First-principles data

crystal  symmetry  case  method  remark  average volume per atom [A^3/atom]  experiment
ordered Si0.5Ge0.5O2  P1  under 4 GPa  PBEsol  -  14  -
SiC (silicon carbide)  P-6m2  (0001) biaxial strain, ε = +3.6%  GFN1-xTB (tight binding)  -  17  unstrained SiC (R3m): volume = 10.36 Å³/atom (diffraction)
Ag-Cu-Al compound AgCu2Al  F-43m  under 6 GPa  MS2  -  13  -
2H-tin disulfide  -  -  SevenNet-0+D3(BJ) (machine-learned potential)  -  23  -
cubic perovskite strontium titanate  -  uniaxial [111] strain of +0.75%  PBE  -  12  unstrained SrTiO3 (Pm-3m): volume = 11.91 Å³/atom (diffraction)
Ba-Sn compound Ba2Sn3  Immm  (010) biaxial strain, ε = +1.6%  PBEsol  -  35  -
tetragonal potassium hexachlorostannate  P4/mnc  -  PBEsol  -  27  volume = 27.61 Å³/atom (diffraction)
Si5C4Ge  I-4  -0.5% biaxial strain in the (001) plane  PET-OMAD-S+D3(BJ) (machine-learned potential)  -  12  -
ε-InSe  P-6m2  -  PBE+D3(BJ)  -  29  -
ordered CdS0.375Te0.625  P3m1  uniaxial [0001] strain of +2%  PET-OMat-S (machine-learned potential)  -  33  -
orthorhombic CrVO4  Cmcm  +2.4% biaxial strain in the (010) plane  PBEsol  not the ground state  12  unstrained CrVO4 (Cmcm): volume = 11.38 Å³/atom (diffraction)
Co4Cu  Cm  -2% uniaxial strain along [100]  SevenNet-0 (machine-learned potential)  -  11  -
Mn-Fe-Ni compound Mn2FeNi3  Pmmm  -  PBEsol  -  11  -
Ga3SbAs2  Imm2  -  PET-MAD-S 1.6 (machine-learned potential)  -  25  -
Hg6Si2O7  C2/m  +1% biaxial strain in the (010) plane  PBEsol  -  17  unstrained Hg6Si2O7 (C2/m): volume = 16.74 Å³/atom (diffraction)
Pb6HgZnSe8  P2/m  +2.4% biaxial strain in the (001) plane  PBE  -  30  -